DFT results

compound & space group & expt. & method & result \\
\hline
SrCa2S3 & Immm & - & r²SCAN & elastic stiffness C11 109 GPa; elastic stiffness C12 22.1 GPa; elastic stiffness C13 42.9 GPa; elastic stiffness C22 128 GPa; elastic stiffness C23 22.2 GPa; elastic stiffness C33 109 GPa \\
titanium nitride (Ti3N2) & R-3c & - & r²SCAN & 400–700 nm absorption cross section per volume of a sphere in water in the small-particle limit 15 μm²/μm³; 700–1350 nm absorption cross section per volume of a sphere in water in the small-particle limit 6.2 μm²/μm³ \\
intermetallic Sr3Au2In3 & Cmcm & - & r²SCAN & lightness (L*) 79; CIELAB a* (+ red, − green) -2; CIELAB yellow-blue coordinate b* 7; chroma in the CIE L*a*b* colour space 7 \\
LaTiPO & P4/nmm & - & r²SCAN & ε2 at 0.5 eV excluding the intraband (Drude) term 4.6; ε2 at 0.75 eV excluding the intraband (Drude) term 13; ε2 at 1 eV excluding the intraband (Drude) term 4.8; ε2 at 1.25 eV excluding the intraband (Drude) term 3.7; ε2 at 1.5 eV excluding the intraband (Drude) term 4.2; ε2 at 2 eV excluding the intraband (Drude) term 2.4 \\
zirconium tungstate & P213 & band gap = 4.0 eV (powder) & HSE & theoretical bandgap energy 5.20 eV \\
EuNpO3 & Pnma & - & r2SCAN shifted to the HSE06 gap & theoretical E_onset − Eg 0.02 eV; direct absorption onset at α = 10 μm⁻¹ 1.78 eV; optical absorption coefficient for vertical transitions at a wavelength of 589 nm 36 per μm; ideal solar cell efficiency η (thickness L = 0.5 μm, direct absorption) 29.8 % \\
BaAg2CuF6 & P21/c & - & r2SCAN+U & m(Cu) 0.80 Bohr magnetons \\
intermetallic Sr3PtBi3 & C2/m & - & r2SCAN+rVV10 & average QTAIM atomic volume of Sr 21.3 Å3; average QTAIM atomic volume of Pt 31.0 Å3; average QTAIM atomic volume of Bi 42.7 Å3 \\
yttrium tin bismuth telluride (Y6Sn2BiTe3) & C2/m & - & r2SCAN+rVV10 & theoretical bandgap energy 0.00 eV \\
Sr3Ca6Mg & P21/m & - & r²SCAN & zz component of the Mg electric-field-gradient tensor in its principal axis system -0.45 ×10²¹ V/m²; ηQ(Mg) 0.51; unsigned quadrupole coupling constant (QCC) of Mg 2.18 MHz; highest pure quadrupole resonance frequency of magnesium 0.626 MHz \\
sodium tricyanomethanide & P-1 & - & r2SCAN shifted to the HSE06 gap & direct absorption onset at α = 1 μm⁻¹ 5.02 eV; theoretical E_onset − Eg 0.11 eV; direct absorption onset at α = 10 μm⁻¹ 6.02 eV; optical absorption coefficient for vertical transitions at a wavelength of 589 nm 0.00 per μm; ideal solar cell efficiency η (thickness L = 0.5 μm, direct absorption) 0.0 % \\
CsNiPaS3 & P21/m & - & HSE & largest magnitude of the magnetisation integrated over one Ni-centred atomic sphere 0.90 Bohr magnetons; largest magnitude of the magnetisation integrated over one Pa-centred atomic sphere 0.78 Bohr magnetons \\
BaFe2(PO4)2 & P3121 & - & r2SCAN+U & average QTAIM atomic volume of Ba 25.6 Å3; average QTAIM atomic volume of Fe 12.3 Å3; average QTAIM atomic volume of P 2.8 Å3; average QTAIM atomic volume of O 16.8 Å3 \\
rubidium niobium phosphide (Rb6NbP4) & P63mc & - & r2SCAN+rVV10 & intraband plasma frequency 0.44 eV; rms electron group velocity at EF 0.47 ×10⁵ m/s; bulk resistivity × electron mean free path 137 ×10⁻¹⁶ Ω m²; lowest Drude plasma frequency 0.42 eV; plasma frequency along the direction where it is highest 0.49 eV; resistivity × MFP along the best axis 116 ×10⁻¹⁶ Ω m² \\
PdTeSe & Pmn21 & - & r²SCAN & real part of the dielectric function at 633 nm -5.2; imaginary relative permittivity (2nk) at 633 nm 14 \\
silver(I) molybdate & Cm & Ag2MoO4 (Fd-3m): optical gap = 3.38 eV (the highest of five samples, the lowest being 3.30 eV, at an unstated temperature, by diffuse reflectance, on a powder) & HSE & theoretical bandgap energy 3.06 eV \\
TiNiPdPt & I-4m2 & - & r²SCAN & Ni-projected spin moment magnitude from a calculation with spin-orbit coupling 0.26 Bohr magnetons; total spin moment (SOC included) 0.20 μB per formula unit \\
C8H14O12Sr2 & P21/c & - & r2SCAN+rVV10 & m*_DOS (electrons) 5.1 m₀; effective density of states in the conduction band at room temperature 2.9e+20 per cm³; CB1–CB2 separation 0.00 eV; hole effective mass 12 m₀; density of states effective mass of holes 12 m₀; NV (300 K) 1.1e+21 per cm³ \\
intermetallic YZn9In2 & R-3m & - & r²SCAN & ⟨q_Bader⟩(Y) 1.61 e; ⟨q_Bader⟩(Zn) -0.20 e; ⟨q_Bader⟩(In) 0.07 e \\
manganese chromium sulfide (Mn3CrS8) & R-3m & - & r2SCAN+rVV10 & maximum spin moment within an atomic sphere 2.90 Bohr magnetons \\
barium strontium fluoride (BaSr2F7) & C2/m & - & r²SCAN & Pugh's ratio B/G 2.95; speed of longitudinal sound waves 4.54 km s⁻¹; shear wave velocity 2.19 km s⁻¹; average sound speed v_avg 2.47 km s⁻¹; Debye temperature 282 K; minimum lattice thermal conductivity 0.73 W/mK \\
RhAuBi4 & P4/mmm & - & r2SCAN+rVV10 & worst-axis ρ0λ 17.0 ×10⁻¹⁶ Ω m² \\
thallium silver aluminum chloride (Tl2AgAlCl6) & P-3m1 & - & r2SCAN+rVV10 shifted to the HSE06 gap & refractive index perpendicular to the c axis at 589 nm 1.95; index of refraction along c at a wavelength of 589 nm 1.96 \\
La4Sb2N2Se & C2/m & - & r2SCAN+rVV10 & shear modulus μ 23.7 GPa; tensile modulus 59.6 GPa; Poisson's ratio σ 0.26; mass per unit volume 5.73 g/cc; B 35.5 GPa; universal elastic anisotropy (AU) 2.1 \\